How well do first-principles methods describe hexagonal perovskite CsCuCl3 (P6122)?

Bulk modulus. Calculations give 19.4 GPa with r2SCAN+rVV10. Measurements give 17 GPa (distorted hexagonal perovskite, 300 K, synchrotron powder XRD in diamond anvil cell).

Curie-Weiss temperature. Calculations give 13 K with r2SCAN+U+rVV10. In the lab it is 3 K (single crystal).

Highest zone-center phonon (calculated without LO-TO splitting). Calculations give 294 cm⁻¹ with r2SCAN+rVV10. Measurements give 292 cm⁻¹ (distorted hexagonal perovskite, powder, 9.2 K, Raman spectroscopy).